Calculated properties

rev-vdW-DF2 gives hexagonal antiperovskite NaBa3N (remark: doubtful: it includes the strain energy of another functional's geometry) an enthalpy of formation of -0.38 eV/atom.
WC predicts that the (110) surface of zinc-blende AlAs (F-43m) (16.1 Å film) has an ionization energy of 5.31 eV. In the lab, AlAs (F-43m) shows an ionisation energy of 6 eV.
r²SCAN gives the (100) surface of BaBiO2Cl (Cmcm) (5.8 Å film) a calculated direct gap Eg,dir of 3.148 eV. In experiments on bulk BaBiO2Cl (Cmcm), the band gap is 3.71 eV (powder, UV-vis diffuse reflectance).
PBEsol predicts that Ni6Al5In4 (R3) (remark: doubtful: it includes the strain energy of another functional's geometry) has an enthalpy of mixing ΔH_mix from the P-3m1 end members Ni2In3 and Ni2Al3 of 40.26 meV atom⁻¹.
SCAN predicts that a nanosheet of SnBiSbTe4 (R3m) (1 layer thick) has a conduction band minimum below the vacuum level of 4.34 eV.
PET-MAD-S 1.6 (machine-learned potential) gives hawleyite (cadmium sulfide) a volume per atom of 25.4 Å³ per atom. In experiments on it, the volume is 24.81 Å³/atom (diffraction).
PBE gives a (11-20)-oriented PtHg2GaPb2 surface (R-3m) (film thickness 9.5 Å) a γ_surf of 0.41 J/m^2.
rev-vdW-DF2 predicts that the C_{N} defect (next to 6 Ta) in Ta2W3N5 (P-6m2) (20% C-doped) has an electronic density of states near the Fermi level (within about 0.4 eV) of 0.399 states/eV per atom.
PBEsol predicts that Al2Cu (Immm) has an electronic density of states near the Fermi level (within about 0.2 eV) of 0.339 states/eV per atom and a ⟨vF⟩ of 10.88 10⁵ m/s.
LDA predicts that a (1 0 1)-oriented CeFe2Si2 surface (I4/mmm) (film thickness 7.3 Å) (remark: doubtful) has a mean nearest-neighbor separation of 2.186 Å, a z_max − z_min of the slab's atomic positions of 6.073 Å and a shortest nearest-neighbor distance of 2.148 Å.
PET-MAD-S 1.6 (machine-learned potential) gives a (0 1 0)-oriented HfTaSi surface (Amm2) (film thickness 3.5 Å) a γ_surf of 2.11 J/m^2.
r2SCAN+D3(BJ) gives a neutral Au vacancy (next to 2 Ag and 10 Au) in AgAu7 (Fm-3m) (32-atom cell, Ag-rich) (remark: doubtful: it includes the strain energy of another functional's geometry) a defect formation energy of 0.82 eV.
WC gives the (001) surface of rock-salt GaN (Fm-3m) (10.7 Å film) a work function φ of 4.81 eV. Experiment gives GaN (P63mc) a work function of 4.1 eV.
PBE predicts that the (111) surface of In (Im-3m) (9.7 Å film) has a work function φ of 3.91 eV. In experiments on In (phase not stated), the work function is 4.12 eV (polycrystal or average over low-index faces).
PBEsol predicts that a (11-20)-oriented In2GaTe2Se surface (P3m1) (film thickness 6.3 Å) has a work function φ of 4.62 eV.
LDA gives the (11-20) surface of HfC (P63mc) (5.7 Å film) an ionization energy of 3.44 eV.
HSE06 predicts that ordered CsCl0.5Br0.5 (P4/mmm) (biaxially strained by +1.2% in the (001) plane) has a calculated largest Eg near the Fermi energy of 6.022 eV and a calculated highest occupied to lowest unoccupied eigenvalue gap of 6.022 eV.
PBE0 predicts that Sn2PtS3Se3 (Cm) has a calculated largest Eg near the Fermi energy of 2.487 eV and a calculated highest occupied to lowest unoccupied eigenvalue gap of 2.487 eV.
r²SCAN gives a (0 0 1)-oriented platinum digermanide surface (Pnnm) (film thickness 7.3 Å) a calculated band gap of 0.00 eV. In the lab, bulk PtGe2 (Pnnm) shows a band gap of 0 eV (metallic, no gap).
PBEsol gives ordered Sc0.5In0.125Ga0.375N (P2/m) an average bond length from Ga to its 6 closest atoms of 2.192 Å.
PBE+D3(BJ) predicts that AgGaOS (Pmm2) has a Voigt–Reuss–Hill shear modulus of 18.92 GPa and a Young's modulus (Voigt–Reuss–Hill average) of 52.79 GPa.
rev-vdW-DF2 gives a nanosheet of SnSb2Te4 (R-3m) (1 layer thick) an ionization energy of 5.08 eV.
HSE06 gives a nanosheet of antimony selenide (Pnma) (2 layers thick) a calculated direct gap Eg,dir of 1.354 eV. Experimentally, bulk Sb2Se3 (orthorhombic, Pnma) has a smallest direct gap of 1.17 eV (298 K).
PBEsol gives ZrAg5Sn2 (Pmm2) an electronic density of states near the Fermi level (within about 0.4 eV) of 0.426 states/eV per atom.
MACE-MPA-0 (machine-learned potential) gives the neutral Vac_{Hf} defect (3-fold site) in Hf2Zr2N3 (R3m) (biaxial ε∥ = -0.8%, (0001) plane in the ordered lattice's basis, cell size 28 atoms, μi at pure-element values) a defect formation energy of 2.55 eV.
r2SCAN+D3(BJ) predicts that a sheet of HfPtS4 (P2/m) (1 layer) has an a-axis lattice constant of 3.581 Å and a length of lattice vector b of 5.940 Å.
r²SCAN gives a (0 1 0)-oriented ordered CoSi0.25Ge0.75 surface (Cm) (film thickness 3.6 Å) a work function φ of 4.86 eV.
PBEsol gives a (10-10)-oriented wurtzite aluminum nitride surface (film thickness 10.8 Å) a calculated band gap of 2.64 eV. As measured, bulk AlN (hexagonal, P63mc) has a band gap of 5.9 eV (293 K).
rev-vdW-DF2 predicts that the Bi_{Se} defect in ordered W0.5Mo0.5Se0.5Te1.5 (P3m1) (sublattice concentration 1/4) has a ΔE_sub of 1.83 eV.
PBE+D3(BJ) predicts that CsAuIBr2 (Fmmm) (remark: doubtful: it includes the strain energy of another functional's geometry) has an enthalpy of mixing ΔH_mix from the I4/mmm end members CsAuBr3 and CsAuI3 of -0.369 meV atom⁻¹.
rev-vdW-DF2 predicts that a nanosheet of r-boron nitride (3 layers thick) (remark: doubtful) has a conduction band minimum below the vacuum level of 1.57 eV. Experimentally, BN (cubic, F-43m) has an electron affinity of -0.3 eV.
LDA gives CsSc3Au2Te6 (C2/m) (remark: without LO-TO splitting) a highest-frequency Γ mode without LO–TO splitting of 245 1/cm.